orthorhombic Pd$_4$Si (palladium silicide) [Cmmm] | r2SCAN+SOC | density of states within about 0.2 eV of the Fermi energy: 0.388 states/eV per atom
orthorhombic MgCd$_2$S$_3$ (magnesium cadmium sulfide) [Immm], +1.5% shear strain between [010] and [001] | DFT (PBEsol) | lowest zone-center optical phonon frequency (negative if imaginary): 78.06 1/cm | lattice thermal conductivity (κ$_{xx}$ + κ$_{yy}$ + κ$_{zz}$)/3 at 300 K: 2.862 W/mK | mean phonon thermal conductivity κ$_{ph}$ at 300 K, excluding phonon-isotope scattering: 2.873 W/mK
full-Heusler MnCo$_2$Al, -1.2% biaxial strain in the (111) plane | PBEsol+SOC | magnetic moment per atom: 1.00 Bohr magnetons per atom; vs lab value: unstrained MnCo2Al (Fm-3m): saturation moment per atom = 1.01 μB (bulk)
orthorhombic PbSi$_4$C [Imm2], -2.4% uniaxial strain along [010] | HSE06 hybrid DFT (remark: without LO-TO splitting) | ω$_{max}$(Γ): 660 1/cm
tetragonal BaSiClF$_5$ [I4mm] | PET-MAD-S 1.6+D3(BJ) (machine-learned potential) (remark: doubtful: the cell and its end members may not have kept one structure) | ΔH$_{mix}$ relative to BaSiF$_6$ (Fm$\bar{3}$m) and BaSiCl$_6$ (Fm$\bar{3}$m): -22.31 meV per atom
monoclinic intermetallic Ti$_8$LiPtCu$_2$ [C2/m] | DFT (PBEsol) (remark: doubtful: it relaxed to a cell whose proportions differ from the given one's by over 8%) | density of states within about 0.4 eV of the Fermi energy: 0.777 states/eV per atom | Voigt–Reuss–Hill shear modulus: 49.74 GPa | Young's modulus (Voigt–Reuss–Hill average): 132.1 GPa | highest Gamma-point phonon wavenumber of the calculated cell: 472.0 1/cm | ΔH$_{mix}$ relative to Ti$_4$LiCu (Cmmm) and Ti$_4$PtCu (Cmmm): 0.141 meV per atom | VRH Poisson's ratio: 0.327
tetragonal intermetallic TiMoRu$_3$Ir$_3$ [P4mm] | mBEEF | formation energy: -0.37 eV/atom
TaNi2Cu [I-4m2] | SevenNet-l3i5 (machine-learned potential) | elastic stiffness constant C$_{44}$: 67.63 GPa | VRH Poisson's ratio: 0.389
Na2LiAg3C6 [R32] | MGGAC | effective mass of electrons: 0.43 m0
Ti4S5Te3 [P3m1], on the lattice of Sn4S5Te3 | rVV10 | lowest zone-center optical phonon frequency (negative if imaginary): -155.2 1/cm
wurtzite MgTe [P6$_3$mc], -3% uniaxial strain along [11-20] | DFT (PBEsol) | mean atomic volume: 33.0 A^3/atom; vs lab value: unstrained MgTe (P63mc): volume = 33.00 Å³/atom (diffraction)
tetragonal YCo$_2$BSi [I4mm], on the lattice of ScCo2BSi | r2SCAN meta-GGA | c-axis resistivity–mean free path product: 7.487 10⁻¹⁶ Ω m²
orthorhombic intermetallic Pd$_9$AlIn$_2$ [Immm] | r2SCAN meta-GGA | lowest zone-center optical phonon frequency (negative if imaginary): 64.51 1/cm
orthorhombic intermetallic HfMg$_5$ [Cmmm] | LAK | density of states within about 0.2 eV of the Fermi energy: 0.579 states/eV per atom
rhombohedral Sc$_2$AsS [R$\bar{3}$m] | MACE-MPA-0 (machine-learned potential) | mean atomic volume: 19.2 A^3/atom
cubic Si$_3$As$_4$ [Fd$\bar{3}$m] | DFT (PBEsol) | formation energy: 0.12 eV/atom